{"compound": "Y2Ti2GeSi", "space_group": "No. 99", "method": "DFT (r2SCAN)", "heat of formation [eV per atom]": -0.8}
{"compound": "V2Os", "space_group": "P-3m1", "method": "DFT-PBEsol", "elastic stiffness constant C33 [GPa]": 450.5, "elastic stiffness constant C44 [GPa]": 148.7, "Poisson's ratio ν_H in the Hill approximation": 0.296, "speed of sound (longitudinal, polycrystalline) [km/s]": 6.133, "aggregate shear-wave velocity V_S [km/s]": 3.300, "Θ_D (elastic) [K]": 465.0}
{"compound": "Ba3GeSn2O9", "space_group": "P-3m1", "system": "on the lattice of Ba3PbSn2O9", "method": "hybrid DFT (HSE06)", "remark": "doubtful", "calculated VBM–CBM gap [eV]": 0.9}
{"compound": "Tl3BiSe4", "space_group": "I4/mmm", "method": "DFT (LDA)", "B_0 [GPa]": 54}
{"compound": "Ti2MoIr", "space_group": "No. 225", "method": "hybrid DFT (HSE06)", "calculated VBM–CBM gap [eV]": 0.0}
{"compound": "Cs2KAc3Te6", "space_group": "C2/m", "method": "r²SCAN+D3(BJ)-ATM", "hole effective mass m_h* harmonically averaged over directions [m_e]": 0.534}
{"compound": "BaYAgS2Se", "space_group": "No. 63", "method": "CAM-B3LYP", "calculated minimum vertical band gap [eV]": 5.298}
{"compound": "TaSi3C4", "space_group": "P3m1", "method": "hybrid DFT (HSE06)", "remark": "doubtful: it includes the strain energy of another functional's geometry", "heat of formation [eV per atom]": -0.1}
{"compound": "ordered HgS0.6Te0.4", "space_group": "No. 44", "method": "PET-OMat-S (machine-learned potential)", "G_VRH [GPa]": 14.22, "VRH Young's modulus [GPa]": 38.15, "Poisson's ratio ν_H in the Hill approximation": 0.342, "speed of sound (longitudinal, polycrystalline) [km/s]": 2.839, "aggregate shear-wave velocity V_S [km/s]": 1.392, "Θ_D (elastic) [K]": 148.7}
{"compound": "NbMo2Se2Te4", "space_group": "No. 156", "method": "DFT (LDA)", "density of states within about 0.2 eV of the Fermi energy [states/eV per atom]": 0.490}
{"compound": "VCo", "space_group": "No. 10", "method": "r²SCAN+rVV10", "calculated VBM–CBM gap [eV]": 0.0}
{"compound": "In2AlGaP3As", "space_group": "No. 8", "system": "(010) biaxial strain, ε_∥ = +1%, ε_⊥ = 0", "method": "DFT (r2SCAN)", "remark": "doubtful", "mean clamped-ion dielectric constant": 9.547, "long-wavelength index of refraction (isotropic average)": 3.090}
{"compound": "NiB2", "space_group": "P63/mmc", "method": "DFT-PBEsol", "calculated VBM–CBM gap [eV]": 0.0}
{"compound": "Na2MgSnBr6", "space_group": "No. 146", "method": "DFT-PBEsol", "effective mass of electrons [m_e]": 0.78}
{"compound": "CuSeO3", "space_group": "No. 2", "system": "at p = 8 GPa", "method": "HSE03", "remark": "not the ground state", "net magnetic moment μ [μB per atom]": 0.2, "experiment": "CuSeO3 (Pnma) at ambient pressure: saturation moment per atom 0.16 μB (powder, SQUID magnetometry in 1 T)"}
{"compound": "PNS", "space_group": "No. 145", "method": "DSH", "calculated minimum vertical band gap [eV]": 4.435}
{"compound": "Ca2Mg3Zn", "space_group": "R-3m", "method": "DFT-PBEsol", "remark": "without LO-TO splitting", "top zone-centre optical mode [cm^-1]": 304}
{"compound": "NbRh5", "space_group": "Cmmm", "method": "PET-OMAD-S (machine-learned potential)", "G_VRH [GPa]": 150.7, "VRH Young's modulus [GPa]": 380.6, "Poisson's ratio ν_H in the Hill approximation": 0.263, "speed of sound (longitudinal, polycrystalline) [km/s]": 6.245, "aggregate shear-wave velocity V_S [km/s]": 3.542, "Θ_D (elastic) [K]": 486.5}
{"compound": "Cr4Te5Se3", "space_group": "R3", "method": "DFT (r2SCAN)", "calculated VBM–CBM gap [eV]": 0.0}
{"compound": "V6B3C", "space_group": "No. 38", "method": "HSE12", "volume per atom [Å3/atom]": 9}
{"compound": "Ba2IrCu", "space_group": "No. 160", "system": "(0001) biaxial strain, ε = -1.5%", "method": "PET-OMAD-S (machine-learned potential)", "lowest optical-branch frequency at the BZ center (negative for an imaginary mode) [cm^-1]": 52.84}
{"compound": "VGeAs", "space_group": "No. 107", "system": "constrained to the NbGeAs lattice", "method": "DFT-PBEsol", "lowest optical-branch frequency at the BZ center (negative for an imaginary mode) [cm^-1]": 124.3}
{"compound": "GeIBr2", "space_group": "No. 12", "system": "at p = 4 GPa", "method": "HSE06+D3", "cell length a [angstrom]": 6.545, "cell parameter along the b axis [angstrom]": 10.91, "cell length c [angstrom]": 7.291, "mass density [g/cm3]": 4.879, "average nearest-neighbor distance ⟨d_NN⟩ [angstrom]": 2.324, "shortest I–X distance (X in the first shell) [angstrom]": 2.463}
{"compound": "ordered Sc0.25Al0.75N", "space_group": "No. 38", "method": "DFT-PBEsol", "lowest optical-branch frequency at the BZ center (negative for an imaginary mode) [cm^-1]": 172.0, "κ_l,avg (300 K) [W m-1 K-1]": 80.15, "mean κ_lat of the monoisotopic crystal at T = 300 K [W m-1 K-1]": 80.21}
{"compound": "Pb3HgTe4", "space_group": "No. 65", "method": "BEEF-vdW", "heat of formation [eV per atom]": -0.3}
{"compound": "Th3Te3H3IBr2", "space_group": "Cm", "method": "r²SCAN+D3(BJ)", "heat of formation [eV per atom]": -1.4}
{"compound": "MgCd2Hg2Se5", "space_group": "No. 119", "system": "-1.2% [110] uniaxial strain", "method": "DFT-PBEsol", "elastic strain energy [meV per atom]": 0.297, "uniaxial normal stress (compression negative) [GPa]": -0.278}
{"compound": "Bi5SbWO12", "space_group": "P1", "system": "+1.5% biaxial strain in the (010) plane", "method": "CHGNet 0.3.0 (machine-learned potential)", "volume per atom [Å3/atom]": 16}
{"compound": "YGaP2", "space_group": "No. 115", "method": "GLLB-SC", "effective mass of electrons [m_e]": 0.40}
{"compound": "MgLi2SnTe4", "space_group": "No. 82", "system": "at p = 3 GPa", "method": "WC", "volume per atom [Å3/atom]": 30}
{"compound": "Ca3W2P6", "space_group": "No. 139", "method": "DFT-PBEsol", "heat of formation [eV per atom]": -0.5}
{"compound": "wurtz-stannite AgCd2GaSe4", "method": "DFT (r2SCAN)", "remark": "without LO-TO splitting", "top zone-centre optical mode [cm^-1]": 244}